Simulation summary

Cd5HgS5Se (P31m); r2SCAN meta-GGA; shear modulus (Hill average): 16.16 GPa; Young's modulus (Hill average): 44.40 GPa; elastic constant C11: 81.19 GPa; elastic constant C12: 50.28 GPa; elastic constant C13: 42.85 GPa
SrCaO2 (P-6m2); MACE-MPA-0 (machine-learned potential); bulk modulus: 95 GPa
VHfTaSe6 (P3m1); MACE-MPA-0 (machine-learned potential) (remark: doubtful: it includes the strain energy of another functional's geometry); energy of formation: -0.89 eV/atom
MgZnO2 (P-4m2), at 15 GPa; HSEsol; computed band gap: 3.91 eV; vs lab value: MgZnO2 (alloy, P63mc): band gap = 4.5 eV (film)
MgLi3 (P63/mmc); PET-OMat-S (machine-learned potential); volume: 20.1 Å³/atom
Pt7Li (Fm-3m); GFN1-xTB (tight binding); volume: 15.6 Å³/atom; vs lab value: volume = 14.41 Å³/atom (diffraction)
Li2BaTa2O7 (I4/mmm); DFT (PBEsol); lowest optical phonon at the zone centre (negative if imaginary): 72.74 cm⁻¹; mean electronic relative permittivity: 4.847; long-wavelength refractive index (mean over directions): 2.202; birefringence (extraordinary less ordinary index): -0.126
Co6ZrSiGe5 (P-6m2); PET-OMat-S (machine-learned potential); lowest optical phonon at the zone centre (negative if imaginary): -83.46 cm⁻¹
MgB2I8 (P-3m1); PBEsol+D3; computed smallest direct gap: 0.779 eV
MnPd2Ni (Pmm2); PET-OMat-S (machine-learned potential); shear modulus (Hill average): 51.80 GPa; Young's modulus (Hill average): 138.6 GPa; Poisson's ratio (Hill average): 0.338; longitudinal speed of sound in a polycrystal: 4.668 km/s; transverse speed of sound in a polycrystal: 2.307 km/s; elastic Debye temperature: 320.5 K
ScTaSiGe (Pmc21); SevenNet-l3i5 (machine-learned potential); shear modulus (Hill average): 52.39 GPa; Young's modulus (Hill average): 140.7 GPa
Pb2ScNbO6 (Amm2); SevenNet-l3i5+D3(BJ) (machine-learned potential); bulk modulus: 105 GPa
In3GaAlAs5 (Cm); SevenNet-l3i5 (machine-learned potential); lowest optical phonon at the zone centre (negative if imaginary): 51.43 cm⁻¹
SiSe2 (I-42d); revPBE; computed band gap: 2.56 eV; vs lab value: SiSe2 (phase not stated): band gap = 2.4 eV
Na2NiV2F14 (C2/m); PBE+U; net moment: 0.10 μB/atom
Sc3P2 (P4/m), -1% biaxial strain in the (001) plane; DFT (PBE); strain normal to the (001) plane: 0.746 %
half-Heusler TaFeSb (F-43m); r2SCAN meta-GGA; elastic constant C44: 82.77 GPa; Poisson's ratio (Hill average): 0.278; longitudinal speed of sound in a polycrystal: 5.265 km/s; transverse speed of sound in a polycrystal: 2.919 km/s; elastic Debye temperature: 374.4 K
Cd2SSe (R3m), +1.5% biaxial strain in the (0001) plane, other dimensions held; WC; mean electron mass: 0.07 m_e
Th2Sn (I4/mcm), on the lattice of Th2Ge; r2SCAN+SOC; density of states within about 0.2 eV of the Fermi level: 0.791 states/eV per atom
La2GeBr2 (R-3m); DFT-LDA (remark: without LO-TO splitting); top optical phonon: 186 cm-1
NaAgO (I4/mmm), -1% uniaxial strain along [001]; HSE06@PBE; computed band gap: 2.34 eV
CuAlTi2O6 (R3); DFT (PBEsol) (remark: doubtful); mean electron mass: 2.96 m_e
rock-salt TiN (Fm-3m), +0.5% uniaxial strain along [110]; PET-OMAD-S (machine-learned potential); energy relative to the unstrained cell: 0.274 meV/atom; uniaxial stress, positive in tension: 1.893 GPa
KCu4S3 (P4/mmm); SCAN; density of states within about 0.2 eV of the Fermi level: 0.433 states/eV per atom